Computed values

- rock salt CsF (space group Fm-3m): revPBE V/N 31.0 Å³/atom; vs experiment: volume = 27.11 Å³/atom (diffraction)
- CeRh3 (space group Pm-3m): PBEsol V/N 16.0 Å³/atom; vs experiment: volume = 16.28 Å³/atom (diffraction)
- MnP-type NiSi (space group Pnma): optB86b-vdW V/N 12.1 Å³/atom; vs experiment: volume = 12.10 Å³/atom (diffraction)
- CaCl2-type CaBr2 (space group Pnnm): r²SCAN+rVV10 V/N 32.1 Å³/atom; vs experiment: volume = 32.74 Å³/atom (diffraction)
- CuHg(SeO3)2 (space group P21/c): B3LYP (remark: it relaxed far from the starting structure) V/N 17.9 Å³/atom; vs experiment: volume = 14.51 Å³/atom (293 K, diffraction)
- K2Hg(CN)4 (space group Fd-3m): optB86b-vdW V/N 23.7 Å³/atom; vs experiment: volume = 23.61 Å³/atom (diffraction)
- InSb2Se4Br (space group C2/m): HSE06 V/N 29.0 Å³/atom; vs experiment: volume = 27.35 Å³/atom (293 K, diffraction)
- α-Cd3As2 (space group I41/acd): r²SCAN+D4 V/N 25.6 Å³/atom; vs experiment: volume = 25.36 Å³/atom (100 K, diffraction)
- Be (space group P63/mmc): r2SCAN V/N 7.9 Å³/atom; vs experiment: volume = 8.11 Å³/atom (diffraction)
- BaCu2GeS4 (space group P3121): PBEsol V/N 20.9 Å³/atom; vs experiment: BaCu2GeS4 (P31): volume = 21.65 Å³/atom (diffraction)
- CaMn2O4 (space group Pbcm): revTPSS V/N 10.8 Å³/atom; vs experiment: volume = 10.64 Å³/atom (2 K, diffraction)
- EuMg2Sb2 (space group P-3m1): r2SCAN V/N 29.3 Å³/atom; vs experiment: volume = 29.49 Å³/atom (diffraction)
- Na2In2GeSe6 (space group Cc): revPBE V/N 32.2 Å³/atom; vs experiment: volume = 28.33 Å³/atom (293 K, diffraction)
- CePt (space group Cmcm): revPBE+D3 V/N 22.4 Å³/atom; vs experiment: volume = 23.78 Å³/atom (diffraction)
- YbFe2O4 (space group R-3m): LDA V/N 11.4 Å³/atom; vs experiment: volume = 12.33 Å³/atom (diffraction)
- Au2HfAl (space group Fm-3m): revTPSS V/N 17.5 Å³/atom
- tetragonal TlS (space group I4/mcm): r2SCAN V/N 26.8 Å³/atom; vs experiment: volume = 25.76 Å³/atom (diffraction)
- MgB4 (space group Pnma): PET-OMat (a learned potential that was trained on PBE), at its own relaxed structure and not DFT's V/N 9.0 Å³/atom; vs experiment: volume = 9.04 Å³/atom (diffraction)
- CrSb2 (space group Pnnm): revPBE V/N 23.6 Å³/atom; vs experiment: volume = 22.59 Å³/atom (diffraction)
- beta-Ag8SnSe6: r²SCANh (remark: it relaxed far from the starting structure) V/N 23.2 Å³/atom; vs experiment: volume = 22.80 Å³/atom (diffraction)
- cubic perovskite KNbO3: AM05 V/N 12.7 Å³/atom; vs experiment: KNbO3 (P4mm): volume = 12.98 Å³/atom (diffraction)
- Cs2NaBiCl6 (space group Fm-3m): optB88-vdW V/N 31.8 Å³/atom; vs experiment: volume = 31.87 Å³/atom (298 K, diffraction)
- BaEu2ZnO5 (space group Pnma): revPBE+D3 V/N 14.5 Å³/atom; vs experiment: volume = 14.48 Å³/atom (diffraction)
- LiBaF3 (space group Pm-3m): HSEsol V/N 12.2 Å³/atom